First-principles data

## Hg3S2Se (R3m)
SevenNet-0 (machine-learned potential) results
compression modulus: 46 GPa

## Y2ZnGa3 (P3m1)
PET-OMAD-S (machine-learned potential) results
remark: without LO-TO splitting
highest-frequency Γ mode without LO–TO splitting: 224 1/cm

## Zr3N2O3 (Cmcm)
DFT-PBEsol results
mean atomic volume: 14.1 Å³ per atom

## TlSe-type InKS2 (I4/mcm)
PET-OMAD-S (machine-learned potential) results
remark: without LO-TO splitting
highest-frequency Γ mode without LO–TO splitting: 333 1/cm

## RbSnAs (P3m1)
DFT-r2SCAN results
theoretical density: 4.556 g cm⁻³
mean NN distance: 2.969 Å
lattice parameter a: 4.179 Å
unit-cell parameter c: 6.726 Å
mean bond length between the Rb site and its 3 nearest neighbours: 3.420 Å

## kagome iron germanide, uniaxial [1-100] strain of -3.6%
HSEsol results
remark: without LO-TO splitting
highest-frequency Γ mode without LO–TO splitting: 354 1/cm
expt.: unstrained FeGe (cubic B20, P213): highest zone-centre phonon = 290 cm⁻¹ (single crystal, far-infrared reflectivity)

## yttrium cobalt aluminum silicide (Y3CoAl3Si2) (P-62m)
DFT-HSE06 results
remark: without LO-TO splitting
highest-frequency Γ mode without LO–TO splitting: 337 1/cm

## potassium silanide (P21/m)
DFT-r2SCAN results
theoretical density: 1.454 g cm⁻³
mean NN distance: 1.793 Å
lattice parameter a: 4.755 Å
lattice parameter b: 5.263 Å
unit-cell parameter c: 6.809 Å
conventional unit cell angle β: 109.8 °

## Ga2GeSe (I-42d), at p = 4 GPa
PBEsol+D3(BJ) results
calculated lowest direct bandgap: 0.833 eV

## SrMoSe4 (I41/a)
DFT-PBEsol results
remark: without LO-TO splitting
highest-frequency Γ mode without LO–TO splitting: 349 1/cm

## rubidium cadmium aluminum bromide (RbCdAlBr6) (P312)
PET-OMAD-S (machine-learned potential) results
elastic stiffness c44: 6.40 GPa
Poisson's ratio (Voigt–Reuss–Hill average): 0.305
polycrystalline longitudinal sound velocity: 2.563 km/s
isotropic aggregate VS: 1.358 km/s
ΘD (elastic): 139.5 K

## Sr4GeSe5 (I4)
DFT-r2SCAN results
frequency of the lowest Γ-point optical mode (negative values denote imaginary frequencies): -25.12 1/cm

## intermetallic HfPtAuCu (I-4m2)
DFT (LDA) results
average DOS within approximately ±0.2 eV of the Fermi level: 0.570 states/eV per atom
average vF: 2.238 10⁵ m/s

## barium tungsten oxide (Ba2WO4) (I4/mmm)
SevenNet-l3i5 (machine-learned potential) results
remark: doubtful: it relaxed to a cell whose proportions differ from the given one's by over 8%
arithmetic mean of the Voigt and Reuss shear moduli: 35.50 GPa
Young's modulus (Voigt–Reuss–Hill average): 93.30 GPa
elastic stiffness c11: 128.2 GPa
elastic stiffness c12: 70.22 GPa
elastic stiffness c13: 51.70 GPa
elastic stiffness c33: 149.3 GPa

## GaKGeS4 (I-4), constrained to the KGaSnS4 lattice
DFT-r2SCAN results
remark: without LO-TO splitting
highest-frequency Γ mode without LO–TO splitting: 368 1/cm

## intermetallic ZrAuIn (P63mc)
DFT-HSE06 results
elastic stiffness c33: 129.5 GPa
elastic stiffness c44: 61.39 GPa
Poisson's ratio (Voigt–Reuss–Hill average): 0.278
polycrystalline longitudinal sound velocity: 4.154 km/s
isotropic aggregate VS: 2.304 km/s
ΘD (elastic): 277.2 K

## Si2SeS2 (Cc)
DFT-HSE06 results
calculated lowest direct bandgap: 2.904 eV

## yttrium hafnium zirconium phosphide (Y3HfZr2P6) (C2/m)
vdW-DF-cx results
remark: doubtful: it includes the strain energy of another functional's geometry
formation energy referenced to the R-3m phases of YHfP2 and YZrP2: -0.27 meV per atom

## AlGaSi2O6 (P31m)
DFT-PBEsol results
calculated energy gap: 4.32 eV

## zinc-blende cadmium sulfide (F-43m), under biaxial strain of +1% in the (111) plane
DFT-r2SCAN results
mean atomic volume: 25.7 Å³ per atom
expt.: unstrained CdS (F-43m): volume = 24.81 Å³/atom (diffraction)

## intermetallic RuCoNiAl3 (P4mm), under biaxial strain of +1% in the (001) plane
DFT-r2SCAN results
mean atomic volume: 12.3 Å³ per atom

## Al5P3Sb2 (R3m)
PET-OMAD-S (machine-learned potential) results
formation energy: -0.32 eV per atom

## magnesium mercury zinc sulfide (MgHgZn2S4) (R3m)
DFT-PBEsol results
remark: without LO-TO splitting
highest-frequency Γ mode without LO–TO splitting: 375 1/cm

## Na2LiGaI4 (I4/mmm)
DFT-r2SCAN results
mean clamped-ion dielectric constant: 4.497
long-wavelength refractive index n∞ averaged over polarisation directions: 2.121
birefringence Δn (ne − no): -0.172

## Ce2N2Se (P-3m1), under biaxial strain of -2% in the (0001) plane
PET-OMat-S (machine-learned potential) results
mean atomic volume: 18.3 Å³ per atom

## Sc4TiO4 (I4/m)
DFT-r2SCAN results
mean atomic volume: 11.9 Å³ per atom

## intermetallic Ag4Al (Immm)
WC results
mean atomic volume: 16.4 Å³ per atom

## Ag2CdGeSe2Te2 (C2)
DFT-HSE06 results
calculated energy gap: 0.73 eV

## Hf4S5Te3 (Pm), +1.6% uniaxial strain along [100]
r2SCAN+D3(BJ) results
longest center-to-vertex distance in the Te coordination polyhedron: 2.907 Å
average Poisson strain: -0.284 %

## TiMnCoSn (F-43m), -1.5% biaxial strain in the (001) plane
DFT-r2SCAN results
mean atomic volume: 13.4 Å³ per atom

## intermetallic La4Mg3Ga (R-3m)
WC results
calculated energy gap: 0.00 eV

## indium gallium nitride (InGa6N7) (R3m)
DFT-PBEsol results
remark: doubtful
mean clamped-ion dielectric constant: 6.654
lattice thermal conductivity (κxx + κyy + κzz)/3 at room temperature: 84.55 W/m·K
in-plane (⊥ c) lattice thermal conductivity at room temperature: 102.4 W/m·K
c-axis lattice thermal conductivity at room temperature: 48.88 W/m·K
average lattice thermal conductivity of the isotopically pure crystal at room temperature: 99.95 W/m·K
long-wavelength refractive index n∞ averaged over polarisation directions: 2.579